[rev-vdW-DF2] hafnium(IV) chloride (HfCl4) (P2/c): volume = 27 Å³/atom [experiment: volume 27.35 Å³/atom (diffraction)]